BAlSb₂ in P-4m2, +2.4% uniaxial strain along [110] / DFT-PBEsol / average volume per atom 23.3 Å3/atom
wurtzite magnesia in P6₃mc, +0.75% biaxial strain in the (0001) plane / HSE03 / calculated E_g (direct) 4.656 eV; vs measured: unstrained MgO (Fm-3m): band gap 7.8 eV
ZrReS₄ in P-6m2 / DFT (LDA) / average volume per atom 18.8 Å3/atom
PdNiSi₂ in Pmn2₁ / PET-OMat-S (machine-learned potential) / lowest zone-center optical phonon frequency (negative if imaginary) 101.2 cm-1
kesterite-type Cu₂HgSnSe₄ / PBEsol+D3(BJ) / lowest zone-center optical phonon frequency (negative if imaginary) 29.49 cm-1
Mg₅Zn₂O₇ in C2/m, +3% biaxial strain in the (100) plane / DFT-PBE / longest O–neighbour distance in the first coordination sphere 2.223 Å / strain perpendicular to the (100) plane -1.613 %
Al₃As₂Sb in P3m1 / DFT-PBEsol / lowest zone-center optical phonon frequency (negative if imaginary) 50.69 cm-1
W₃MoSe₈ in P-6m2 / r²SCAN+rVV10 / hole eff. mass (directional harmonic avg.) 0.895 mₑ
gamma′-trinickel aluminide in Pm-3m, +2.4% uniaxial strain along [001], other dimensions held / MEAM (force field) / strain-induced change in total energy 5.079 meV atom⁻¹ / tension-positive uniaxial stress 5.825 GPa
zirconium titanate (ZrTiO₄) in Cmmm, -0.75% uniaxial strain along [001] / DFT (LDA) / average volume per atom 11.2 Å3/atom
Zr2TiC3 in Immm / DFT-PBE / average volume per atom 12.1 Å3/atom
Yb₃SnO in Pm-3m / DFT-PBEsol / B_0 71 GPa